Q: What does PBEsol give for Rb2KAu3Bi2 (No. 166) (+3% shear strain between [0001] and [11-20])?
A: The me* is 0.24 mₑ.

Q: What does HSE06 give for C49-titanium disilicide?
A: The calculated energy gap is 0.00 eV.
When it is measured, the band gap is 0 eV (C49, metallic, no gap).

Q: What does PBEsol give for Ta2Ni5Pd5 (Pmmm) (-3% uniaxial strain along [010])?
A: The average volume per atom is 13.1 Å³/atom.

Q: What does HSE06 give for PtIr2Si2 (No. 164)?
A: The average volume per atom is 14.4 Å³/atom.

Task: estimate the LDA result for In6Se3S2 (No. 166).
Answer: calculated energy gap 0.00 eV

Q: What does r2SCAN give for NbMn8Fe3 (No. 156) (remark: doubtful: it relaxed to a cell whose proportions differ from the given one's by over 8%)?
A: The calculated energy gap is 0.00 eV.

Q: What does rVV10 give for helium (He) (No. 225) (at 4 GPa)?
A: The bulk elastic modulus is 18 GPa.

Q: What does PBEsol give for AuCu8 (No. 139)?
A: The bulk elastic modulus is 170 GPa.

Q: What does r2SCAN give for Pb3CdSnS5 (No. 160) (remark: doubtful)?
A: The me* is 0.19 mₑ.

Task: estimate the rev-vdW-DF2 result for tellurium (Te) (No. 76).
Answer: average volume per atom 33.4 Å³/atom
Experiment gives Te (P3121) a volume of 33.94 Å³/atom (diffraction).

Task: estimate the HSE12s result for Cs2LiLuI6 (Fm-3m).
Answer: calculated lowest direct bandgap 4.348 eV

Task: estimate the PBEsol result for CrAuSe4 (P2/m) (spins parallel).
Answer: largest on-site spin moment 2.775 Bohr magnetons, DOS near EF (about ±0.4 eV) 0.265 states/eV per atom and spin polarisation in the vicinity of the Fermi level -20.59 %

Task: estimate the HSE06 result for Ir7Ga3 (No. 12).
Answer: calculated energy gap 0.00 eV

Q: What does r2SCAN give for Ir4Zn3In3 (No. 10)?
A: The ΘD (elastic) is 247.4 K.

Q: What does AM05 give for CrSnO2 (No. 194) (spins parallel)?
A: The average volume per atom is 13.2 Å³/atom.

Task: estimate the r2SCAN result for FeSn2 (Fddd).
Answer: transverse elastic wave velocity in the polycrystal 2.216 km/s and ΘD (elastic) 272.2 K